First-principles data

Ca3Pt2Ge3 (P21/m) by DFT (r2SCAN) -> N(E) within ~0.4 eV of E<sub>F</sub> 0.468 states/eV per atom
CsGdS2 (R-3m) by HISS -> computed widest DOS gap near the Fermi level E<sub>F</sub> 3.143 eV, computed electronic gap between occupied and empty levels 3.143 eV, maximum site-projected spin moment 7.014 μ_B
BaInSb (Pnma), (100) surface, 8.2 Å film by hybrid DFT (HSE06) (remark: doubtful: it includes the strain energy of another functional's geometry) -> surface energy per unit area 0.67 J/m2
Cd5SeTe4 (I-4m2) by DD-RSH-CAM -> computed widest DOS gap near the Fermi level E<sub>F</sub> 1.496 eV, computed electronic gap between occupied and empty levels 1.496 eV [experiment: Cd5SeTe4 (alloy, F-43m): band gap = 1.43 eV (photoluminescence)]